DFT results

* Cs2Pd2PtSe4 (cesium palladium platinum selenide) [No. 69], +1.5% biaxial strain in the (010) plane, other dimensions held: PBEsol E_strained − E_unstrained 1.663 meV per atom, direction-averaged in-plane stress σ_ip (positive for tension) 0.606 GPa
* CaFeMnGe2 (calcium iron manganese germanide) [No. 119]: LDA net spin moment 0.58 Bohr magnetons per atom
* RuAl2 intermetallic [No. 70], -1% biaxial strain in the (001) plane: N12-SX computed minimum vertical band gap 1.864 eV, E_strained − E_unstrained 3.934 meV per atom, direction-averaged in-plane stress σ_ip (positive for tension) -4.475 GPa
* Na2SnBr4 (sodium tin bromide) [No. 65]: PBEsol atomic volume 30.6 Å³/atom
* TaWMo2N4 (tantalum tungsten molybdenum nitride) [No. 164], at 6 GPa: r2SCAN atomic volume 10.0 Å³/atom
* Cd4SrO5 (cadmium strontium oxide) [No. 87]: WC (remark: without LO-TO splitting) top zone-centre optical mode 439 cm⁻¹
* Rh4Eu2AsP3 [No. 38]: r2SCAN net spin moment 1.33 Bohr magnetons per atom
* lanthanum ditelluride [No. 12]: HSE06 computed band-gap energy 1.00 eV
* nickel oxide [No. 225]: sX-LDA (remark: not the ground state) computed band-gap energy 4.48 eV; vs lab value: band gap 4.3 eV (rocksalt (cubic))
* NaAgTe (sodium silver telluride) [No. 67]: HSE06 (remark: doubtful: it includes the strain energy of another functional's geometry) E_form -0.56 eV per atom
* MgHfF6 (magnesium hafnium fluoride) [No. 225]: SevenNet-l3i5 (machine-learned potential) atomic volume 16.1 Å³/atom
* Co4Ni5PtCu2 [I4/mmm]: PBEsol compression modulus 225 GPa
* ScGa2N3 [Imm2]: mTASK computed band-gap energy 3.57 eV
* L12 HfPt3 [Pm-3m]: LDA atomic volume 15.5 Å³/atom; vs lab value: HfPt3 (P63/mmc): volume 15.83 Å³/atom (diffraction)
* Pt3Ni2Au intermetallic [No. 123]: SevenNet-0 (machine-learned potential) G_H 47.68 GPa, polycrystalline Young's modulus (Hill) 132.4 GPa, elastic stiffness c11 352.4 GPa, elastic stiffness c12 101.2 GPa, elastic stiffness c13 169.9 GPa, elastic stiffness c33 220.4 GPa
* Zn2CdHg3O6 (zinc cadmium mercury oxide) [No. 1]: r2SCAN compression modulus 96 GPa